Computed values

With PBE, we obtain for W<sub>2</sub>La<sub>3</sub>N<sub>7</sub> [Fmm2, #42] a formation energy from the elements of -1.07 eV per atom.
Calculations on AlAgS<sub>2</sub> [R-3m, #166] with HSEsol yield a formation energy from the elements of -0.82 eV per atom.
Calculations on Cd2GeSe4 [I-4] with r²SCAN+rVV10 yield a formation energy from the elements of -0.55 eV per atom.
With PBE, we obtain for Fe<sub>6</sub>GeAs<sub>2</sub> [P-62m, #189] a formation energy from the elements of -0.04 eV per atom.
With r2SCAN, we obtain for Ba<sub>2</sub>CdC<sub>6</sub>N<sub>6</sub> [P-3m1, #164] a formation energy from the elements of -0.10 eV per atom.
With r2SCAN, we obtain for CuNi<sub>3</sub>Li<sub>2</sub>Ge<sub>2</sub> [R3m, #160] a formation energy from the elements of -0.28 eV per atom.
Calculations on ZnSr<sub>2</sub>O<sub>2</sub>I<sub>2</sub> [Cmce, #64] with r²SCAN+rVV10 yield a formation energy from the elements of -2.20 eV per atom.
With r2SCAN, we obtain for Mn<sub>3</sub>MgC<sub>4</sub> [P-43m, #215] a formation energy from the elements of 0.52 eV per atom.
Calculations on OsSr<sub>2</sub>O<sub>5</sub> [C2/c, #15] with r2SCAN yield a formation energy from the elements of -2.12 eV per atom.
Calculations on MnO [Pbca] with r2SCAN yield a formation energy from the elements of -1.87 eV per atom. As measured, MnO (manganosite, Fm-3m) has a formation enthalpy of -385.22 kJ/mol (298 K, calorimetry).
With r²SCAN+U, we obtain for VP<sub>2</sub>O<sub>6</sub> [I-42d, #122] a formation energy from the elements of -2.28 eV per atom.
Calculations on CoCuRbF<sub>6</sub> [Cc, #9] with r2SCAN yield a formation energy from the elements of -2.31 eV per atom.
Calculations on CuAu-ordered GaCuTe<sub>2</sub> with r²SCAN+rVV10 yield a formation energy from the elements of -0.31 eV per atom. In experiments on GaCuTe2 (I-42d), the formation enthalpy is -168.2 kJ/mol, or -0.4358 eV/atom.
With r2SCAN, we obtain for SnAgSc [Pnma, #62] a formation energy from the elements of -0.48 eV per atom.
Calculations on Ba3BiN [Pm-3m] with r²SCAN+rVV10 yield a formation energy from the elements of -1.02 eV per atom.
With r²SCAN+rVV10, we obtain for Tl2PbTe2 [R-3m] a formation energy from the elements of -0.34 eV per atom.
With r²SCAN+rVV10, we obtain for CsRa2SbBr2 [P-3m1] a formation energy from the elements of -1.79 eV per atom.
Calculations on TlBaBiF6 [P-6] with HSEsol yield a formation energy from the elements of -2.83 eV per atom.
Calculations on SnAu<sub>2</sub>Tl<sub>2</sub>S<sub>4</sub> [P2/c, #13] with r²SCAN+rVV10 yield a formation energy from the elements of -0.33 eV per atom.
Calculations on MnLi<sub>2</sub>F<sub>4</sub> [Fd-3m, #227] with PBE yield a formation energy from the elements of -2.65 eV per atom.
Calculations on CuLi<sub>2</sub>F<sub>4</sub> [P2/c, #13] with r2SCAN yield a formation energy from the elements of -2.57 eV per atom.
Calculations on Cs2FeCrS4 [Imm2] with r2SCAN yield a formation energy from the elements of -1.01 eV per atom.
With PBE, we obtain for PbSe [R-3] a formation energy from the elements of -0.46 eV per atom. Experiment gives PbSe (Fm-3m) a formation enthalpy of -102.9 kJ/mol, or -0.5332 eV/atom (298 K).
Calculations on Os<sub>4</sub>Sr<sub>11</sub>O<sub>24</sub> [I4<sub>1</sub>/a, #88] with r²SCAN+rVV10 yield a formation energy from the elements of -2.46 eV per atom.
With PBE, we obtain for Fe<sub>6</sub>MgGe<sub>6</sub> [P6/mmm, #191] a formation energy from the elements of -0.15 eV per atom.
Calculations on Cr<sub>2</sub>ScMn<sub>3</sub>O<sub>9</sub> [P6<sub>3</sub>cm, #185] with r2SCAN yield a formation energy from the elements of -2.44 eV per atom.
With r²SCAN+U, we obtain for CoV2O6 [I4/mmm] a formation energy from the elements of -2.09 eV per atom.
With r2SCAN, we obtain for Sr<sub>3</sub>SCl<sub>4</sub> [P3m1, #156] a formation energy from the elements of -2.70 eV per atom.
Calculations on NbScI<sub>6</sub> [P2/m, #10] with r²SCAN+D4 yield a formation energy from the elements of -1.01 eV per atom.
With r2SCAN, we obtain for D019 Co<sub>3</sub>Mo a formation energy from the elements of 0.10 eV per atom. In experiments on Co3Mo (P63/mmc), the formation enthalpy is -21.2 kJ/mol (298 K, solid-electrolyte emf data).
Calculations on LiKS [P-6m2, #187] with PBE yield a formation energy from the elements of -1.18 eV per atom.
Calculations on PdSe<sub>2</sub>Br<sub>6</sub> [P-1, #2] with r²SCAN+rVV10 yield a formation energy from the elements of -0.24 eV per atom.